We ran HSE06@PBE on Mo$_2$S$_3$Se [Pmm2] and found that its calculated largest E$_g$ near the Fermi energy is 1.239 eV and its calculated E$_{gap}$ (HOMO-LUMO) is 1.239 eV. Experimentally, Mo2S3Se (alloy, P63/mmc) has an optical gap of 1.79 eV (1 layer, photoluminescence).

We ran DFT (PBEsol) on AlB3P4 [P-43m] and found that its calculated largest E$_g$ near the Fermi energy is 0.823 eV and its calculated E$_{gap}$ (HOMO-LUMO) is 0.823 eV.

When $\mathrm{V_{O}}^{0}$ (next to 1 Si and 2 Sn) in Sn$_2$GeSiO$_8$ [Cmmm] (supercell of 24 atoms) is calculated with PBE0@PBE, the calculated largest E$_g$ near the Fermi energy is 2.995 eV and the calculated E$_{gap}$ (HOMO-LUMO) is 2.995 eV.

When $\mathrm{Br_{S}}$ (site 4 of 4) in Ga$_2$SeS [P3m1] (on 1 of 12 sublattice sites) is calculated with DFT-LDA, the calculated largest E$_g$ near the Fermi energy is 0.767 eV and the calculated E$_{gap}$ (HOMO-LUMO) is 0.000 eV.

We ran DFT (PBEsol) on BaS2 [C2/c] and found that its calculated largest E$_g$ near the Fermi energy is 1.438 eV and its calculated E$_{gap}$ (HOMO-LUMO) is 1.438 eV. As measured, BaS2 (C2/c) has a band gap of 2.72 eV (nanostructure, diffuse reflectance).

We ran hybrid DFT (HSE06) on H4FeMnO4 [P2/m] (remark: not the ground state) and found that its calculated largest E$_g$ near the Fermi energy is 2.481 eV, its calculated E$_{gap}$ (HOMO-LUMO) is 2.481 eV and its largest on-site spin moment is 4.316 μ_B.

When $\mathrm{N_{O}}$ (4-fold site) in fergusonite yttrium niobate [C2/c] (doped with 12.5% nitrogen) is calculated with HSE06@PBE, the calculated largest E$_g$ near the Fermi energy is 2.646 eV, the calculated E$_{gap}$ (HOMO-LUMO) is 1.664 eV, the total spin moment per cell is 1 μ_B and the largest on-site spin moment is 0.247 μ_B. As measured, undoped YNbO4 (C2/c) has a band gap of 4.1 eV (powder, absorption edge and luminescence excitation).

When Zn$_2$Hg$_3$MgS$_6$ [P3m1] is calculated with HSE06@PBE, the calculated largest E$_g$ near the Fermi energy is 1.225 eV and the calculated E$_{gap}$ (HOMO-LUMO) is 1.225 eV.